{"formula": "C6H2Cl4", "sg": "P2_1/c", "xc": "rVV10", "average volume per atom [Å3/atom]": 15.5, "expt.": "volume 15.63 Å³/atom (150 K, diffraction)"}
{"formula": "CrSi2-type tantalum digermanide", "xc": "GGA-PBEsol", "electronic density of states near the Fermi level (within about 0.2 eV) [states/eV per atom]": 0.371}
{"formula": "MgCoNi3O8", "sg": "R-3m", "xc": "GGA-PBEsol", "C33 [GPa]": 111.9, "C44 [GPa]": 31.20, "Poisson's ratio (Voigt–Reuss–Hill average)": 0.273, "aggregate compressional wave velocity V_P [km s⁻¹]": 6.147, "transverse wave speed c_T in a polycrystalline solid [km s⁻¹]": 3.433, "Θ_D (elastic) [K]": 528.0}
{"formula": "ordered Mg0.5Hg0.5GeP2", "sg": "I-4", "xc": "r²SCAN", "ρ [g/cm^3]": 4.631, "mean nearest-neighbour distance [Å]": 2.386, "lattice parameter a [Å]": 5.735, "lattice parameter c [Å]": 10.77, "⟨d_NN⟩ (Ge site, 4-fold coordination) [Å]": 2.334}
{"formula": "Li2BaSnO4", "sg": "I-42m", "xc": "r²SCAN", "remark": "doubtful", "harmonic average of the effective mass of holes over crystal directions [mₑ]": 1.558}
{"formula": "Ba2Co3O5", "sg": "Immm", "xc": "AM05", "remark": "doubtful: it includes the strain energy of another functional's geometry", "formation energy [eV/atom]": -1.49}
{"formula": "Rb2MnBr4", "sg": "I4/mmm", "xc": "HSE", "remark": "not the ground state", "B_0 [GPa]": 17}
{"formula": "hexagonal vanadium diboride", "xc": "r²SCAN", "C13 [GPa]": 125.0, "C33 [GPa]": 512.8, "C44 [GPa]": 235.1, "Poisson's ratio (Voigt–Reuss–Hill average)": 0.164, "aggregate compressional wave velocity V_P [km s⁻¹]": 11.10, "transverse wave speed c_T in a polycrystalline solid [km s⁻¹]": 7.034}
{"formula": "SnPd2SeS2", "sg": "C2/m", "xc": "PET-OMat-S (machine-learned potential)", "lowest optical-branch frequency at the BZ center (negative for an imaginary mode) [cm⁻¹]": 55.96}
{"formula": "Hf4Ru3Co", "sg": "Pmmm", "case": "+1% biaxial strain in the (001) plane, other dimensions held", "xc": "LDA", "magnetization M [μB per atom]": 0.00}
{"formula": "rock salt gallium monotelluride", "xc": "LDA", "electronic density of states near the Fermi level (within about 0.2 eV) [states/eV per atom]": 0.409, "average Fermi velocity [10⁵ m/s]": 11.21}
{"formula": "Al7N2P2As3", "sg": "Cm", "xc": "HSE", "avg. 1NN shell distance (Al site) [Å]": 2.225}